DFT results

According to r2SCAN+rVV10, As4S4 in C2/c has a density of 3.54 g/cm^3 and a cohesive energy of 3.23 eV per atom. Experimentally, As4S4 (realgar, P21/c) has a density of 3.477 g/cm³.
According to r²SCAN, rock-salt zirconium(IV) carbide in Fm-3m, #225 has a mean atomic volume of 13.1 Å³/atom. When it is measured, the volume is 12.98 Å³/atom (298 K, diffraction).
According to r²SCAN, Zr26IrP27 in Fm-3m, #225 has a compression modulus of 142 GPa.
According to r²SCAN, Ca3Ir2Ge2 in Pbcm, #57 has a net magnetization of 0.00 μB per atom.
According to r2SCAN+rVV10, Sc2Sn2O7 in P2_1/m, #11 has a modulus of rigidity (G) of 37 GPa and a Young's modulus of 94 GPa.
At the PBEsol level, Zr7Pd16Ga8Po in Fm-3m, #225 shows a compression modulus of 155 GPa.
According to r2SCAN+rVV10, Ca2Pt2Sn3 in Cmcm, #63 has a compression modulus of 85 GPa.
At the RPA, on RPBE's structures level, the (011) surface of CrSb2 in Pnnm (sites: 1) shows a H adsorption energy (RPA) of 0.18 eV, a N adsorption energy (RPA) of 0.80 eV and a RPA adsorption energy of H relative to that of N of -0.62 eV.
At the r²SCAN level, Fe5Ni4 in I4/mmm, #139 shows a net magnetization of 1.87 μB per atom.
At the r²SCAN level, interstitial F in Zr7N8 in P-1 shows a binding energy of a single interstitial F atom of 1.80 eV, a relaxation volume of one F interstitial of 7.9 Å3 and a Δμ_tot of the cell upon incorporation of a single F atom of 0.00 Bohr magnetons.
According to PBEsol, Y2Ge in P-62m, #189 (remark: the magnetic order is undecided) has a largest site-resolved magnetic moment of 0.16 Bohr magnetons, a saturation magnetisation μ_0M_s of 0.00 T, an absolute value of the spin polarization at EF of 0.00 % and an energetic preference for ferromagnetism over the lowest-lying alternative ordering of -1 meV per magnetic atom.
At the r²SCAN level, ZrVTc2 in Fm-3m, #225 shows a ΔHf of -0.33 eV per atom.
According to r2SCAN+rVV10, NbV2Te6 in C2/m, #12 has a density of 6.80 g/cm^3, an E_compound − E_competing phases of 64 meV per atom, a cohesive energy of 4.00 eV per atom and a D(EF) of 0.38 per eV per atom.
At the r²SCAN level, BaPdTl3 in I4mm, #107 shows a ΔHf of -0.42 eV per atom.
According to r²SCAN, Er4Ni3Si in Pmm2, #25 has a modulus of rigidity (G) of 28 GPa and a Young's modulus of 75 GPa.
According to r2SCAN+rVV10, KNaTe in Pnma has a mean atomic volume of 33.2 Å³/atom. As measured, it has a volume of 33.78 Å³/atom (diffraction).
According to r²SCAN, the (001) RbAg7Ta4Nb4O24 surface in I4mm, #107 (remark: may be polar) has a specific surface energy of 0.74 J/m2.
At the r²SCAN level, K4IrO5 in C2, #5 shows a net magnetization of 0.10 μB per atom.
According to HSE06, La3RhO6 in R-3, #148 has a mean atomic volume of 15.4 Å³/atom.
At the PBEsol level, Sc3Mg4Al in P4mm, #99 shows a density of 2.49 g/cm^3, an E_compound − E_competing phases of 18 meV per atom and a D(EF) of 0.65 per eV per atom.
At the r²SCAN level, rhombohedral PdAl shows a calculated band gap of 0.00 eV.
At the r2SCAN+rVV10 level, PtGaSn in F-43m, #216 shows a ΔHf of -0.54 eV per atom.
According to RPBE, the (331) Pd3S4 surface in Fd-3m, #227 has a specific surface energy of 0.39 J/m2.
According to HSEsol, La3CuGeSe7 in P6_3, #173 has a net magnetization of 0.00 μB per atom.
At the HSE06 with spin-orbit coupling level, ScB3O6 in Ibam shows a ΔEg (smallest vertical gap minus band gap, HSE06 with SOC) of 0.00 eV and a SOC-induced band gap narrowing (HSE06) of 0.00 eV.
At the the study of adsorption in HSE06+D4 (starting from r2SCAN's structures) level, the (021) Hf6N5 surface in C2/m, #12 shows an adsorption energy of hydrogen from HSE06 with the D4 dispersion correction of -1.44 eV.
According to the study of a molecule's splitting in DFT (r2SCAN, on a path from the gas that only a learned potential relaxed), the (010) Ti5Sb3 surface in Pnma, #62 (remark: on (010)) has an activation barrier Ea for dissociative adsorption of H2(g) calculated with the r2SCAN functional of 0 eV.
At the r²SCAN level, the (001) Sc2ZrN surface in Immm, #71 shows a vacuum work function of 3.27 eV.
According to r²SCAN, Cd5Te4S in R3m, #160 has a modulus of rigidity (G) of 14 GPa and a Young's modulus of 39 GPa.
According to r²SCAN, an O interstitial in Ni7PdSi8 in P-1, #2 has a binding energy of a single interstitial O atom of 0.51 eV, a relaxation volume of one O interstitial of 8.6 Å3 and a Δμ_tot of the cell upon incorporation of a single O atom of 0.00 Bohr magnetons.
At the r2SCAN+rVV10, without spin-orbit coupling, over all directions level, MgIn2Te4 (magnesium indium telluride) in I-4, #82 shows an electron effective mass m* of 0.21 m0.
According to a constant relaxation time in r2SCAN with spin-orbit coupling, TlAlTe2 in I4/mcm, #140 (temperature: 300, doping: 20) has a thermopower at room temperature for electron doping of 10²⁰ cm⁻³ within the constant scattering time approximation of -76 μV K⁻¹ and a p-type Seebeck coefficient S (CRTA, p = 10²⁰ cm⁻³, T = 300 K) of 146 μV K⁻¹.